Hf₂Pd₃Au₄ (space group No. 12)
functional: HISS+SOC
theoretical energy band gap: 0.00 eV

wolframite-type MgMoO4 (space group P2/c)
functional: DFT (PBEsol)
theoretical energy band gap: 2.53 eV
experimental value: MgMoO4 (C2/m): band gap 4.97 eV (single crystal, optical absorption edge)

CmCl₃ (space group No. 176), strained +2.4% in shear between [112̄0] and [11̄00]
functional: DFT (r2SCAN)
theoretical energy band gap: 3.63 eV

InAl₂Sb₃ (space group No. 44), strained +0.75% in shear between [010] and [100]
functional: PBE0@PBE
theoretical energy band gap: 2.00 eV

Ag₃NbSeTe₃ (space group No. 160), 50% unlike-species pairs, Cm ordering
functional: DD-RSH-CAM
theoretical energy band gap: 2.02 eV

Mg₃Zn₃Se₄Te₂ (space group No. 156)
functional: hybrid DFT (HSE06)
theoretical energy band gap: 1.93 eV

W2MoSe4Te2 (space group P-6m2)
functional: HSEsol
theoretical energy band gap: 1.16 eV

PbSnO₃ (space group No. 227)
functional: HISS
theoretical energy band gap: 0.00 eV
experimental value: band gap 2.8 eV (powder, UV-vis diffuse reflectance)